At the HISS level, FrRuF6 [R-3] shows a volume per atom of 20.1 Å³ per atom.
At the DFT (PBEsol) level, Au2 Ca1 Hf1 [P4/mmm, No. 123] shows a volume per atom of 21.1 Å³ per atom.
At the r2SCAN meta-GGA level, CdLuAlSe3Te [P1] shows a volume per atom of 30.6 Å³ per atom.
At the r2SCAN+SOC level, Ge3 Ti2 Zn1 [Amm2, No. 38] (+2% (100) biaxial strain) shows a volume per atom of 16.1 Å³ per atom.
According to HSE06 hybrid DFT, Co1 Ni1 Pt2 [P2/m, No. 10] (-1.2% (001) biaxial strain) has a volume per atom of 13.5 Å³ per atom.
At the r2SCAN meta-GGA level, wurtz-kesterite Ag$_2$ZnSiS$_4$ shows a volume per atom of 20.8 Å³ per atom.
In the lab, Ta3AlC2 (P63/mmc) at ambient pressure shows a volume of 13.18 Å³/atom (293 K, diffraction). At the r2SCAN meta-GGA level, Ta3AlC2 [P63/mmc] (at 4 GPa) shows a volume per atom of 13.0 Å³ per atom.
According to DFT (PBEsol), B7 N1 Sb6 [I$\bar{4}$m2, No. 119] has a volume per atom of 16.0 Å³ per atom.
According to r2SCAN+SOC, Au1 Cu1 In4 [P4/mmm, No. 123] has a volume per atom of 22.1 Å³ per atom.
At the HSE06+D3(BJ) level, Hf1 Pt1 Se8 Sn1 Ti1 [P2/m, No. 10] shows a volume per atom of 22.3 Å³ per atom.
At the DFT (PBEsol) level, La2 Ni1 Zn1 [Amm2, No. 38] (P = 6 GPa) shows a volume per atom of 21.2 Å³ per atom.
According to r2SCAN meta-GGA, Fe4 W1 [Fmmm, No. 69] has a volume per atom of 12.4 Å³ per atom.